Computed values

With r2SCAN, we obtain for α-Zn2V2O7 (C2/c) (uniaxial strain ∥ [001]: -1.5%) a V/N of 13.1 Å³ per atom. When unstrained Zn2V2O7 (C2/m) is measured, the volume is 12.71 Å³/atom (diffraction).
With HSE06, we obtain for CdBiS2Br (C2/m) a calculated direct gap Eg,dir of 2.580 eV.
With PBEsol, we obtain for BeAlSiP3 (Cc) (remark: doubtful) an electron effective mass m* of 0.34 m_0.
Calculations on ThTlInF6 (P-6) ((0001) plane strained biaxially by +3%) with DD-PBE0 yield a calculated VBM–CBM gap of 4.45 eV.
With HSE06, we obtain for KLu2TaO6 (C2/m) a calculated VBM–CBM gap of 5.55 eV.
Calculations on MgTaVO2F8 (Cm) with rVV10 (remark: without LO-TO splitting) yield an ω_max(Γ) of 1068 1/cm.
With LDA, we obtain for Al2Ga2Sb3As (P3m1) a wavenumber of the lowest-lying optical phonon at the Brillouin zone centre (negative if imaginary) of 37.97 1/cm.
With HSE06, we obtain for Y2BiO2 (I4/mmm) (uniaxial strain ∥ [100]: +3%) a density of states within about 0.2 eV of the Fermi energy of 0.107 states/eV per atom and a uniaxial stress (+ tensile, − compressive) of 2.936 GPa.
Calculations on Li2CdPbBr6 (R3) with r2SCAN yield a theoretical density of 4.814 g/cm³, an average nearest-neighbor distance ⟨dNN⟩ of 2.734 angstrom, a lattice parameter along the a axis of 7.079 angstrom, a cell parameter along the c axis of 19.39 angstrom and an average nearest-neighbor distance at the 6-coordinate Pb site of 3.031 angstrom.
With PET-OMat-S (machine-learned potential), we obtain for Sc2Zr2CoNiZn2 (I4mm) (8 GPa) a wavenumber of the lowest-lying optical phonon at the Brillouin zone centre (negative if imaginary) of 95.41 1/cm.
With PBEsol, we obtain for Pd6CuNiZn4 (I4/mmm) a heat of formation of -0.41 eV/atom.
Calculations on Hf3Sn (Pm-3m) (lattice fixed to that of Ti3Sn) with PBEsol+SOC yield a density of states within about 0.2 eV of the Fermi energy of 0.962 states/eV per atom and a ⟨vF⟩ of 3.701 10⁵ m/s.
With r²SCAN+D3(BJ)-ATM, we obtain for LiNb3O8 (Cm) (remark: doubtful) a directional harmonic mean hole mass ⟨1/mh*⟩⁻¹ of 4.189 m_0.
With r2SCAN, we obtain for MgCd2Sn2Te5 (I-4m2) (remark: without LO-TO splitting) an ω_max(Γ) of 261 1/cm.
With AM05, we obtain for W3Fe (Fm-3m) (remark: not the ground state) a V/N of 14.5 Å³ per atom.
With PET-OMat-S (machine-learned potential), we obtain for CuTl2PS2 (I-4m2) a shear modulus (VRH average) of 22.38 GPa, an aggregate Young's modulus Y (VRH) of 58.80 GPa, a C11 of 92.23 GPa, a C12 of 26.00 GPa, a C13 of 43.36 GPa and a C33 of 64.88 GPa.